| Formula | Symmetry | Case | lab value | Method | Remark | Result |
|---|---|---|---|---|---|---|
| Mo$_3$B$_2$ | P4/mbm | - | - | mBEEF | - | ΔE$_f$ -0.3 eV per atom |
| NpB$_2$ | P6/mmm | - | volume = 11.49 Å³/atom (diffraction) | r2SCAN | - | V/N 12 Å^3/atom |
| Sn$_7$Nb$_{10}$ | P$\bar{3}$1m | - | - | HSE06 | - | C$_{33}$ 128.5 GPa; C$_{44}$ 68.42 GPa; polycrystalline Poisson's ratio ν (Hill average) 0.303; polycrystalline longitudinal sound velocity 4.827 km s⁻¹; polycrystalline transverse sound velocity 2.567 km s⁻¹; elastic-constant Debye temperature T$_D$ 317.5 K |
| GaZr$_3$ | Pm$\bar{3}$m | - | - | HSE06 | doubtful: it includes the strain energy of another functional's geometry | ΔE$_f$ -0.3 eV per atom |
| WSTe | F$\bar{4}$3m | - | - | r2SCAN | - | V/N 23 Å^3/atom |
| Mg$_3$S$_2$Se | P$\bar{4}$m2 | - | - | r2SCAN | doubtful | directionally averaged hole effective mass (harmonic mean) 1.157 m0 |
| Ca7In3O2 | Cmmm | - | - | mBEEF | doubtful: it includes the strain energy of another functional's geometry | ΔE$_f$ -1.4 eV per atom |
| alpha-GeSe | - | uniaxially strained by +1.5% along [010], zero transverse strain | - | r2SCAN | doubtful | directionally averaged hole effective mass (harmonic mean) 1.286 m0 |
| ordered SnSe$_{0.5}$Te$_{0.5}$ | - | 2D form, biaxially strained in plane by -1.2% | - | LDA | - | strain-induced change in total energy 3.521 meV per atom; mean in-plane 2D stress (positive = tensile) -1.887 N/m |
| MgSiBi$_2$ | P4/mmm | - | - | PBEsol | - | V/N 25 Å^3/atom |
| ScMg$_2$N | R$\bar{3}$m | constrained to the Mg$_2$InN lattice | - | PBEsol | - | Voigt–Reuss–Hill shear modulus 28.99 GPa; modulus of elasticity (Hill average) 76.49 GPa; C$_{11}$ 158.8 GPa; C$_{12}$ 41.99 GPa; C$_{13}$ 33.06 GPa; C$_{33}$ 111.2 GPa |
| Al$_2$FeCr$_4$O | P$\bar{3}$m1 | - | - | PBEsol | - | V/N 11 Å^3/atom |